Computed values

## Hf3NbO8 (hafnium niobium oxide) (space group Pm-3m)
r²SCAN results
formation energy per atom: -3.51 eV per atom

## ordered Cd0.5Hg0.5S0.25Se0.25Te0.5 (space group Pmm2)
GGA-PBEsol results
remark: doubtful: it includes the strain energy of another functional's geometry
formation energy per atom: -0.32 eV per atom

## Pb2CuTlO5 (lead copper thallium oxide) (space group P4/mmm)
GGA-PBE results
formation energy per atom: -0.67 eV per atom

## ordered Hf0.75Ti0.25O2 (space group Amm2)
SevenNet-0 (machine-learned potential) results
formation energy per atom: -3.37 eV per atom

## LiInO2 (lithium indium oxide) (space group P63/mmc)
vdW-DF-C09 results
formation energy per atom: -1.77 eV per atom

## ScFeO3 (space group R-3)
GGA-PBE results
formation energy per atom: -2.34 eV per atom

## WMo2Te6 (tungsten molybdenum telluride) (space group P3m1)
rev-vdW-DF2 results
formation energy per atom: -0.18 eV per atom

## Ta3Mo3Si2C4 (space group P3m1)
PET-OMat-S (machine-learned potential) results
formation energy per atom: -0.39 eV per atom

## In2GaAlN4 (space group P3m1)
GGA-PBEsol results
formation energy per atom: -0.45 eV per atom

## InGe (indium germanide) (space group I-4m2)
r²SCAN results
formation energy per atom: 0.23 eV per atom

## ordered Sn0.5Si0.5O2 (space group C2)
GGA-PBEsol results
formation energy per atom: -2.10 eV per atom

## HfTi2TaSi4 (space group Pmmm)
PET-OMAD-S (machine-learned potential) results
formation energy per atom: -0.50 eV per atom

## NiCuAl (space group Imm2)
PET-OMat-S (machine-learned potential) results
formation energy per atom: -0.35 eV per atom

## Ta2NbC3 (tantalum niobium carbide) (space group P3)
SevenNet-l3i5 (machine-learned potential) results
formation energy per atom: -0.11 eV per atom

## KRe2S6 (potassium rhenium sulfide) (space group Fd-3m)
MACE-MPA-0 (machine-learned potential) results
formation energy per atom: -0.26 eV per atom

## TiTa4NbC6 (space group Cm)
PET-OMAD-S (machine-learned potential) results
formation energy per atom: -0.75 eV per atom

## V2InO4 (vanadium indium oxide) (space group I41/amd)
PBE+U results
formation energy per atom: -2.22 eV per atom

## ordered W0.25Mo0.75Se1.25Te0.75 (space group P3m1)
MS2 results
remark: doubtful: it includes the strain energy of another functional's geometry
formation energy per atom: -0.49 eV per atom

## B2 ScAg
GGA-PBEsol results
formation energy per atom: -0.30 eV per atom
lab value: formation enthalpy = -52.5 kJ/mol

## CoP (cobalt phosphide) (space group P63/mmc)
r²SCAN results
formation energy per atom: -0.44 eV per atom
lab value: CoP (orthorhombic, Pnma): formation enthalpy = -30 kcal/mol (298 K)

## ScZnInC2 (scandium zinc indium carbide) (space group P-4m2)
GGA-PBEsol results
formation energy per atom: 0.51 eV per atom

## Ba2Zr2Ni3O8 (barium zirconium nickel oxide) (space group I4/mmm)
LDA results
remark: doubtful: it includes the strain energy of another functional's geometry
formation energy per atom: -2.27 eV per atom

## WSeTe (space group P-6m2)
GGA-PBE results
remark: doubtful: it includes the strain energy of another functional's geometry
formation energy per atom: -0.25 eV per atom

## In2GaN3 (indium gallium nitride) (space group Imm2)
WC results
remark: doubtful: it includes the strain energy of another functional's geometry
formation energy per atom: -0.13 eV per atom

## LaLuGa2O6 (lanthanum lutetium gallium oxide) (space group I-42m)
r2SCAN+rVV10 results
formation energy per atom: -2.96 eV per atom

## cubic TiO2 (space group Fm-3m)
GGA-PBEsol results
formation energy per atom: -2.91 eV per atom
lab value: TiO2 (phase not stated): formation enthalpy = -938.7 kJ/mol (298 K)

## CaZrGa2Si2 (space group Imm2)
GGA-PBE results
formation energy per atom: -0.38 eV per atom

## ordered In0.25Ga0.5Al0.25As (space group R3m)
PBE+D4 results
remark: doubtful: it includes the strain energy of another functional's geometry
formation energy per atom: -0.26 eV per atom

## ZrGe (zirconium germanide) (space group Cmcm)
GGA-PBEsol results
remark: doubtful: it includes the strain energy of another functional's geometry
formation energy per atom: -0.88 eV per atom

## HfVSn2S8 (hafnium vanadium tin sulfide) (space group C2/m)
MACE-MPA-0 (machine-learned potential) results
formation energy per atom: -0.75 eV per atom

## GeBi2Te4, 2D slab
GGA-PBE results
remark: doubtful: it includes the strain energy of another functional's geometry
formation energy per atom: -0.17 eV per atom

## K2PbCuCl6 (potassium lead copper chloride) (space group Fm-3m)
GGA-PBEsol results
formation energy per atom: -1.31 eV per atom